Simulation summary

- C₁₅H₉Br₃N₂O₄S (P1̄): r²SCAN+rVV10 shifted to the HSE06 gap refractive index at 589 nm (at 37° from a) 1.71, refractive index at 589 nm (at 33° from b) 1.94, refractive index at 589 nm (at 31° from c) 2.23
- Li2HgHfF8 (I-4): r²SCAN shifted to the HSE06 gap refractive index at 589 nm (across c) 1.57, refractive index at 589 nm (along c) 1.59
- Fe₂TlKBr₈ (P1̄): r²SCAN+U+rVV10 shifted to the HSE06 gap refractive index at 589 nm (at 26° from b) 1.98, refractive index at 589 nm (at 51° from c) 2.03, refractive index at 589 nm (at 41° from c) 2.06
- Fe₂RbTe₃ (Cmcm): r²SCAN+rVV10 shifted to the HSE06 gap refractive index at 589 nm (along a) 3.84, refractive index at 589 nm (along b) 3.41, refractive index at 589 nm (along c) 3.54
- C₁₆H₁₆NOP (P2₁): r²SCAN+rVV10 shifted to the HSE06 gap refractive index at 589 nm (along c) 1.79, refractive index at 589 nm (along b) 1.84, refractive index at 589 nm (perpendicular to the bc plane) 2.02
- α-CuAgPO₄: r²SCAN shifted to the HSE06 gap refractive index at 589 nm (at 42° from c) 1.92, refractive index at 589 nm (at 33° from a) 2.12, refractive index at 589 nm (along b) 2.12
- HfRa₂S₄ (I4/mmm): r²SCAN+rVV10 shifted to the HSE06 gap refractive index at 589 nm (across c) 2.66, refractive index at 589 nm (along c) 2.60
- SnPbCd₂Cs₄ (Amm2): r²SCAN shifted to the HSE06 gap+SOC refractive index at 589 nm (along a) 3.78, refractive index at 589 nm (along b) 2.61, refractive index at 589 nm (along c) 3.94
- tetragonal BiOBr (P4/nmm): r²SCAN+rVV10 shifted to the HSE06 gap refractive index at 589 nm (across c) 2.63, refractive index at 589 nm (along c) 2.40 [experiment: BiOBr (layered BiOBr, P4/nmm): refractive index = 2.2 (nanostructure, at 1550 nm, in the basal plane, spectral ellipsometry)]
- Sr2CaUO6 (P21/c): r²SCAN shifted to the HSE06 gap refractive index at 589 nm (at 17° from c) 1.94, refractive index at 589 nm (along b) 1.95, refractive index at 589 nm (at 18° from a) 1.96
- ScBeRbO₃ (P2₁/m): r²SCAN shifted to the HSE06 gap refractive index at 589 nm (at 24° from a) 1.71, refractive index at 589 nm (at 46° from c) 1.79, refractive index at 589 nm (along b) 1.80
- Ca₂VO₇As (Cm): r²SCAN shifted to the HSE06 gap refractive index at 589 nm (at 20° from a) 1.79, refractive index at 589 nm (along b) 1.85, refractive index at 589 nm (at 32° from c) 1.85
- C6H8CuN6O8 (P21/c): r²SCAN+rVV10 shifted to the HSE06 gap refractive index at 589 nm (at 41° from c) 1.54, refractive index at 589 nm (along b) 1.92, refractive index at 589 nm (at 15° from a) 2.05
- CaAlCmO₄ (I4mm): r²SCAN shifted to the HSE06 gap refractive index at 589 nm (across c) 2.00, refractive index at 589 nm (along c) 2.02
- Ac₂NdCs₃Se₆ (C2/m): r²SCAN+rVV10 shifted to the HSE06 gap refractive index at 589 nm (perpendicular to the ab plane) 2.26, refractive index at 589 nm (along b) 2.36, refractive index at 589 nm (along a) 2.36
- In2NpBr4F2 (C2/m): r²SCAN+rVV10 shifted to the HSE06 gap refractive index at 589 nm (at 48° from c) 2.05, refractive index at 589 nm (along b) 2.27, refractive index at 589 nm (at 37° from a) 2.37
- TcCl₂F₅ (P1̄): r²SCAN+rVV10 shifted to the HSE06 gap refractive index at 589 nm (at 16° from a) 1.73, refractive index at 589 nm (at 9° from b) 1.93, refractive index at 589 nm (at 29° from c) 2.24
- GdCrS3 (Pnma): r²SCAN shifted to the HSE06 gap refractive index at 589 nm (along a) 3.92, refractive index at 589 nm (along b) 4.11, refractive index at 589 nm (along c) 3.50
- Ru₂SbAs₃ (Pm): r²SCAN shifted to the HSE06 gap refractive index at 589 nm (nearly perpendicular to the ab plane) 4.56, refractive index at 589 nm (along b) 4.44, refractive index at 589 nm (at 7° from a) 5.18
- V₄O₇F₅ (P1): r²SCAN+U shifted to the HSE06 gap refractive index at 589 nm (at 23° from a) 2.17, refractive index at 589 nm (at 27° from c) 2.20, refractive index at 589 nm (at 19° from b) 2.41
- OsTl₃Br₂Cl₆ (C2/m): r²SCAN+rVV10 shifted to the HSE06 gap refractive index at 589 nm (at 12° from a) 1.86, refractive index at 589 nm (along b) 2.08, refractive index at 589 nm (at 15° from c) 2.11
- CsAgI2 (I4/mcm): r²SCAN+rVV10 shifted to the HSE06 gap refractive index at 589 nm (across c) 2.04, refractive index at 589 nm (along c) 2.15
- barium monoferrite (Fe₂BaS₄): r²SCAN shifted to the HSE06 gap refractive index at 589 nm (across c) 2.81, refractive index at 589 nm (along c) 3.23
- Na₅CsSe₃ (Cmcm): r²SCAN+rVV10 shifted to the HSE06 gap refractive index at 589 nm (along a) 2.07, refractive index at 589 nm (along b) 2.07, refractive index at 589 nm (along c) 2.10
- CdLiCsP₂O₇ (Pmc2₁): r²SCAN shifted to the HSE06 gap refractive index at 589 nm (along a) 1.61, refractive index at 589 nm (along b) 1.62, refractive index at 589 nm (along c) 1.62
- RuSe₂Br₆ (C2/m): r²SCAN+rVV10 shifted to the HSE06 gap refractive index at 589 nm (at 6° from c) 2.44, refractive index at 589 nm (along b) 2.85, refractive index at 589 nm (nearly perpendicular to the bc plane) 3.13
- PaMg₂YS₆ (R3): r²SCAN shifted to the HSE06 gap refractive index at 589 nm (across c) 2.52, refractive index at 589 nm (along c) 2.53
- TlAgPu2Br8 (P2/m): r²SCAN+rVV10 shifted to the HSE06 gap refractive index at 589 nm (at 39° from a) 1.90, refractive index at 589 nm (along b) 1.99, refractive index at 589 nm (at 43° from c) 2.02
- CaVO₅As (P2₁): r²SCAN shifted to the HSE06 gap refractive index at 589 nm (along c) 1.85, refractive index at 589 nm (along b) 1.89, refractive index at 589 nm (along a) 4.25
- Rb2ZrSe3 (Cmcm): r²SCAN+rVV10 shifted to the HSE06 gap refractive index at 589 nm (along a) 2.27, refractive index at 589 nm (along b) 2.34, refractive index at 589 nm (along c) 3.26
- C₅H₉N₃ (P2₁2₁2₁): r²SCAN+rVV10 shifted to the HSE06 gap refractive index at 589 nm (along a) 1.73, refractive index at 589 nm (along b) 1.68, refractive index at 589 nm (along c) 1.80
- Au₂Tl₂P₂Se₆ (C2/m): r²SCAN+rVV10 shifted to the HSE06 gap refractive index at 589 nm (at 17° from c) 3.22, refractive index at 589 nm (at 14° from a) 3.35, refractive index at 589 nm (along b) 3.38